## marcasite-type RuP2 (No. 58), [100] axis strained uniaxially by +1%
r2SCAN results
volume: 14.6 Å³/atom
lab value: unstrained RuP2 (Pnnm): volume 14.42 Å³/atom (diffraction)

## lead zirconium hafnium oxide (Pb2ZrHfO6) (No. 99)
PBEsol results
volume: 14.2 Å³/atom

## hafnium zirconium molybdenum nitride (HfZrMo2N4) (No. 25), +2% isotropic strain within the (001) plane
SevenNet-0 (machine-learned potential) results
volume: 11.3 Å³/atom

## Mo2TiSiC4 (No. 156), P3m1 configuration, 10% heteroatomic pairs
SevenNet-l3i5 (machine-learned potential) results
volume: 12.4 Å³/atom

## HfWS2Te2 (No. 187)
PBE+D3(BJ) results
volume: 22.6 Å³/atom

## LaCo2As2 (I4/mmm)
SevenNet-l3i5 (machine-learned potential) results
volume: 17.4 Å³/atom
lab value: volume 17.21 Å³/atom (298 K, diffraction)

## lead titanium tin oxide (Pb2TiSnO6) (No. 25), +0.75% isotropic strain within the (001) plane
LDA results
volume: 12.8 Å³/atom

## strontium hafnium lead oxide (Sr2HfPbO6) (No. 25)
MACE-MPA-0 (machine-learned potential) results
volume: 15.1 Å³/atom

## TiTaSi4 (Amm2)
PET-OMat-S (machine-learned potential) results
volume: 14.7 Å³/atom

## hcp Mg (P63/mmc)
MEAM (force field) results
volume: 23.2 Å³/atom
lab value: volume 23.24 Å³/atom (diffraction)

## GaIn2AsSb2 (No. 156)
PET-OMat-S (machine-learned potential) results
volume: 32.1 Å³/atom

## Mn2Ba2Sb2O (No. 194), [0001] axis strained uniaxially by -1%
PET-OMat-S (machine-learned potential) results
volume: 29.0 Å³/atom
lab value: unstrained Mn2Ba2Sb2O (P63/mmc): volume 27.50 Å³/atom (diffraction)